DFT results

| Compound | Space group | Method | Remark | Result | experiment |
|---|---|---|---|---|---|
| paratellurite (TeO2) | - | r2SCAN+D4 | without LO-TO splitting | maximum zone-center phonon frequency (no LO-TO splitting) 779 cm⁻¹ | highest zone-centre phonon 786 cm⁻¹ (single crystal, 85 K, Raman scattering) |
| ordered Ga0.375Al0.625 | Cmmm | r2SCAN | - | net magnetization 0.0 μB per atom | - |
| CuScCl4 | Cmcm | the Bethe-Salpeter equation (on r2SCAN's bands) | - | BSE binding energy of the lowest singlet exciton 0.589 eV; energy offset ΔE of the lowest optically bright exciton from the lowest singlet state 129 meV; total oscillator strength f_tot of the first bright exciton 0.16 per nm³; first bright exciton's oscillator strength in its most strongly absorbed polarisation 0.5 per nm³; singlet–triplet energy gap ΔEST 3.2 meV | - |
| Hf5Te4 | I4/m | r2SCAN+rVV10 | - | solar-weighted absorptance of a planar surface 49 %; −ε1/ε2 at 633 nm 0.04; reflectivity R(λ = 633 nm) 49 %; T_vis (daylight, 10 nm thick film) 36 %; reflectance difference between polarizations at 633 nm 15 points | - |